When Fe2Co3Pd3 in Pmmm is calculated with EAM (force field), the compression modulus is 177 GPa.
When rubidium tantalum niobium oxide (Rb2TaNbO6) in P4/mmm, no. 123 is calculated with PBE (remark: without LO-TO splitting), the highest Γ-point phonon frequency is 729 cm^-1.
When Si2N2O in Cmc21 (+1% uniaxial strain along [100]) is calculated with PET-OMat-S (machine-learned potential) (remark: without LO-TO splitting), the highest Γ-point phonon frequency is 1029 cm^-1.
When WGeO4 in P213 is calculated with PBE, the formation energy per atom is -1.81 eV/atom.
We ran vdW-DF-cx on niobium vanadium silicide (NbVSi2) in Immm, no. 71 and found that its N(E) within ~0.2 eV of EF is 0.621 states/eV per atom and its Fermi-surface average of vF is 5.363 10⁵ m/s.
When Al3PAs2 in P3m1, no. 156 (4 GPa) is calculated with GW (G0W0@LDA), the theoretical bandgap energy is 1.78 eV.
When a free-standing 2D crystal of niobium tungsten sulfide (NbW3S8) is calculated with PBE, the work function φ is 5.82 eV.
When MoSi2-type Au2Al in I4/mmm, no. 139 is calculated with r2SCAN, the volume is 16.4 Å^3/atom.
We ran MACE-MPA-0+D3(BJ) (machine-learned potential) on BaPbHfZrO6 in Pmmm, no. 47 (-2% strain applied along the [010] axis) and found that its volume is 14.5 Å^3/atom.
We ran MACE-MPA-0 (machine-learned potential) on Co3Cu2 intermetallic in P-3m1, no. 164 (+2.4% strain applied along the [0001] axis) and found that its strain energy per atom is 5.141 meV atom⁻¹ and its σ (uniaxial, tension positive) is 5.973 GPa.
We ran SevenNet-0 (machine-learned potential) on indium gallium nitride (InGa5N6) in Cm, no. 8 (biaxial ε∥ = +1%, (001) plane) and found that its volume is 12.5 Å^3/atom.
We ran PBE0@PBE on Sn2Ge2SeS2Te in Pm (-0.8% uniaxial strain along [001]) (remark: doubtful: the k-points may have missed a band edge, or a crossing of bands) and found that its theoretical bandgap energy is 1.32 eV.
We ran PBEsol on rhodium iridium oxide (RhIrO4) in Cmmm, no. 65 and found that its N(E) within ~0.2 eV of EF is 0.505 states/eV per atom.
We ran GFN1-xTB (tight binding) on indium gallium phosphide (InGa5P6) in Cm, no. 8 and found that its VRH shear modulus G is 37.80 GPa and its Young's modulus E in the Hill approximation is 96.30 GPa.
When AlB3N4 in Pmm2, no. 25 (3 GPa) is calculated with PBE+D3(BJ), the longest N–X distance (X = first-shell neighbor) is 1.582 Å and the volume strain εV is -6.774 %.
When scandium indium oxide (ScInO3) in R3c, no. 161 (biaxial ε∥ = +0.75%, (10-10) plane) is calculated with PBEsol, the electron effective mass m* is 0.39 mₑ.
We ran PBE+D3(BJ) on 1T-HfS2 in P-3m1, no. 164 (biaxial ε∥ = -1.5%, (0001) plane) and found that its volume is 21.0 Å^3/atom.
We ran PBE on vanadium molybdenum carbide (VMoC2) in P4/mmm, no. 123 and found that its formation energy per atom is -0.19 eV/atom.
When cesium cadmium lead bromide (Cs4CdPb3Br12) in Im-3m, no. 229 is calculated with PBEsol, the electron effective mass m* is 0.28 mₑ.
We ran MACE-MPA-0 (machine-learned potential) on a free-standing 2D crystal of HfSSe (remark: without LO-TO splitting) and found that its highest Γ-point phonon frequency is 291 cm^-1.
When orthorhombic tridymite (SiO2) in C2221, no. 20 (biaxial ε∥ = +0.75%, (001) plane) is calculated with PBEsol, the theoretical lowest direct band-gap energy E_dir is 5.575 eV. Experiment gives unstrained SiO2 (P42/mnm) an optical gap of 8.75 eV (single crystal, 290 K, optical absorption threshold).
We ran LDA on Ni3Al7 in Im-3m (on the lattice of Pt3Al7) and found that its average nearest-neighbour interatomic distance is 2.543 Å and its average Ni-site bond length (9 nearest neighbors) is 2.552 Å.
We ran HSE06 on a free-standing 2D crystal of cadmium chloride (CdCl2) (both in-plane lattice constants changed by -1%) and found that its electron affinity is 3.31 eV.
We ran GFN1-xTB (tight binding) on simple cubic Si (biaxial ε∥ = +1%, (111) plane) and found that its volume is 17.6 Å^3/atom. When unstrained Si (Fd-3m) is measured, the volume is 20.02 Å³/atom (298 K, diffraction).